Simulation summary

When Ca₈SnGeP₂ (space group I4/mmm, tetragonal) is calculated with HSE06 (remark: without LO-TO splitting), the highest-frequency Γ mode without LO–TO splitting is 225 cm⁻¹.
We ran PBEsol on Cd₆Te₅Se (space group Cm, monoclinic) (under biaxial strain of +2.25% in the (010) plane) and found that its min. optical phonon freq. at Γ (imag. as negative) is 27.07 cm⁻¹.
We ran LDA on CrB-type HfNi and found that its computed band gap Eg is 0.00 eV.
When Cu₂Ge₄SbAs₅ (space group Cm, monoclinic) is calculated with PBEsol, the formation enthalpy is 0.03 eV per atom.
We ran MACE-MPA-0 (machine-learned potential) on Mg3Au2In (space group P4/mmm) and found that its min. optical phonon freq. at Γ (imag. as negative) is 47.76 cm⁻¹.
We ran GLLB-SC on BN (space group F-43m, cubic) (uniaxially strained by -0.5% along [111]) and found that its computed band gap Eg is 6.60 eV. When unstrained BN (zincblende, F-43m) is measured, the band gap is 6.4 eV (300 K).
We ran HSE06 on BaTeSeS (space group Pmm2, orthorhombic) and found that its computed band gap Eg is 0.00 eV.
When Fr2RbH3 (space group I4/mmm) is calculated with r2SCAN, the electron effective mass is 0.45 m_0.
When BaCu₂Si (barium copper silicide) (space group P6₃/mmc, hexagonal) is calculated with HSE06, the formation enthalpy is -0.28 eV per atom.
We ran r2SCAN on YSc₃Ga₂N₆ (yttrium scandium gallium nitride) (space group P2/m, monoclinic) and found that its directionally averaged hole effective mass (harmonic mean) is 0.341 m_0.
When SnSi₅ (tin silicide) (space group I-4m2, tetragonal) (uniaxially strained by +1.2% along [110]) is calculated with PBEsol, the min. optical phonon freq. at Γ (imag. as negative) is 80.01 cm⁻¹, the orientation-averaged phonon thermal conductivity at 300 K is 37.52 W/(m K), the κph(300 K) perpendicular to the c axis is 44.06 W/(m K) and the mean phonon thermal conductivity κph at 300 K, excluding phonon-isotope scattering is 40.54 W/(m K).
When In₂Al₃GaAs₄Sb₂ (space group Cm, monoclinic) is calculated with LDA, the formation enthalpy is -0.25 eV per atom.
We ran mBJ on CsIF6 (space group R-3) (+1% biaxial strain in the (10-10) plane) and found that its computed band gap Eg is 4.79 eV.
We ran r2SCAN on intermetallic MnFeGa₂ (space group Fm-3m, cubic) (at the lattice parameters of MnFeAl₂) (remark: without LO-TO splitting) and found that its highest-frequency Γ mode without LO–TO splitting is 256 cm⁻¹.
When Al₂Zr₂O₇ (aluminum zirconium oxide) (space group Fd-3m, cubic) is calculated with HSE06, the atomic volume is 11.0 A^3/atom.
When Ga₂AlSb₃ (gallium aluminum antimonide) (space group P3m1, trigonal) is calculated with TASK, the computed minimum direct band gap is 0.978 eV.
We ran LDA on intermetallic Ru₅Ir (space group P-62m, hexagonal) and found that its atomic volume is 13.1 A^3/atom.
When MgWO₄ (magnesium tungsten oxide) (space group Cmcm, orthorhombic) is calculated with optPBE-vdW, the transverse wave speed cT in a polycrystalline solid is 2.744 km/s and the θD from elastic constants is 378.7 K.
We ran optB88-vdW on SnGeSiO6 (space group P312) (-3% biaxial strain in the (0001) plane) and found that its strain energy is 28.67 meV/atom and its avg. in-plane stress (+ = tension) is -15.65 GPa.
When Fe₃Co₄Ge (iron cobalt germanide) (space group P4/mmm, tetragonal) (under 4 GPa pressure) is calculated with r2SCAN+rVV10, the atomic volume is 11.2 A^3/atom.
When CaAl2Si2-type BaCd₂As₂ (space group P-3m1, trigonal) (under 2 GPa pressure) is calculated with PET-OMat-S (machine-learned potential), the orientation-averaged phonon thermal conductivity at 300 K is 3.116 W/(m K), the κph(300 K) perpendicular to the c axis is 3.416 W/(m K), the lattice contribution to the c-axis thermal conductivity at 300 K is 2.515 W/(m K) and the mean phonon thermal conductivity κph at 300 K, excluding phonon-isotope scattering is 3.141 W/(m K). As measured, BaCd2As2 (P-3m1) at ambient pressure has a thermal conductivity of 2.83 W/(m K) (polycrystal, 295 K, laser flash) and a thermal conductivity of 2.8 W/(m K) (polycrystal, 300 K, less the electrons' part).
We ran PBEsol on Ca₂Co₄B₄ON (space group Cmmm, orthorhombic) and found that its density is 5.329 g/cm3, its average nearest-neighbour interatomic distance is 1.819 Å, its a-axis lattice constant is 4.862 Å, its b is 10.26 Å, its lattice parameter c is 4.862 Å and its average nearest-neighbor distance around N (CN = 2) is 1.441 Å.
When intermetallic VCr₇ (space group Pm-3, cubic) is calculated with LDA (VWN), the density of electronic states g(E) within roughly 0.4 eV on either side of the Fermi level is 0.887 states/eV per atom.
When Mn₃AgAs (manganese silver arsenide) (space group P-4m2, tetragonal) is calculated with HSE06 (remark: doubtful: it relaxed to a cell whose proportions differ from the given one's by over 8%), the computed band gap Eg is 0.00 eV.
When Cu3NiAl8 (space group Pm-3m) (on the lattice of NiPt3Al8) is calculated with r2SCAN (remark: doubtful), the density of electronic states g(E) within roughly 0.4 eV on either side of the Fermi level is 0.288 states/eV per atom.
We ran HSE06 on LaMnNbO₆ (lanthanum manganese niobium oxide) (space group P312, trigonal) and found that its atomic volume is 13.0 A^3/atom.
When Ga₂BP₃ (space group Cmc2₁, orthorhombic) (uniaxially strained by +1.5% along [010]) is calculated with PBEsol (remark: without LO-TO splitting), the highest-frequency Γ mode without LO–TO splitting is 691 cm⁻¹.
We ran MS-B86bl on IrGe (space group Pnma) and found that its computed band gap Eg is 0.00 eV. As measured, it has a band gap of 0 eV (B13, MnP type, a metal, no gap).
We ran PET-MAD-S 1.6+D3(BJ) (machine-learned potential) on Zn₆Te₅S (space group Cm, monoclinic) (+2% biaxial (001) strain at constant perpendicular cell length) (remark: without LO-TO splitting) and found that its highest-frequency Γ mode without LO–TO splitting is 270 cm⁻¹.
We ran HSE06 on CdMgZn3STe4 (space group Cm) and found that its formation enthalpy is -0.73 eV per atom.
When VTaCSe₂ (space group P3m1, trigonal) (under biaxial strain of +0.75% in the (11-20) plane) is calculated with LDA, the atomic volume is 15.5 A^3/atom.
We ran HISS on In2GaAsPSb (space group Cm) (+2.25% shear strain between [100] and [010]) and found that its computed minimum direct band gap is 0.876 eV, its strain energy is 1.265 meV/atom and its shear stress σs is 0.659 GPa.